First-principles data

1. In2PAs [R3m]: HSE calculated electronic band gap 0.82 eV
2. orthorhombic perovskite LaScO3: HSE06+D3(BJ)-ATM calculated electronic band gap 5.89 eV; vs observed: band gap = 6.0 eV (onset of optical conductivity)
3. wurtzite AlN [P63mc], (10-10) surface, 10.8 Å film: PBE+D3 calculated electronic band gap 2.65 eV; vs observed: bulk AlN (P63mc): band gap = 6.02 eV (298 K, direct)
4. HfZrTi2O8 [Imm2]: GGA-PBEsol calculated electronic band gap 2.30 eV
5. Ba3CaBi4S8F4, sheet: HSE06@PBE calculated electronic band gap 1.01 eV
6. HgTe [F-43m], (110) surface, 11.5 Å film: HSEsol calculated electronic band gap 0.95 eV; vs observed: bulk HgTe (zincblende, F-43m): band gap = 0.0 eV (298 K, zero-gap, direct)
7. 4H-SnS2: HSE06@PBE calculated electronic band gap 1.91 eV; vs observed: band gap = 2.22 eV (4-layer polytype, optical absorption)
8. SrScSn2Si2(010) surface [Amm2], 6.4 Å film: GGA-PBEsol calculated electronic band gap 0.00 eV